HSE06 hybrid DFT gives ScOF [Pmmn] a computed band gap of 6.46 eV.
r2SCAN meta-GGA predicts that TaBiO3Se [P2_1/m] has a computed band gap of 1.62 eV.
DD-r2SCANH with spin-orbit coupling predicts that LaOBr [P4/nmm] has a computed band gap of 6.06 eV. As measured, LaOBr (P4/nmm) has an optical gap of 5.35 eV (powder, diffuse reflectance edge).
HSE06 hybrid DFT predicts that CsK2Bi [Fm-3m] has a computed band gap of 0.93 eV.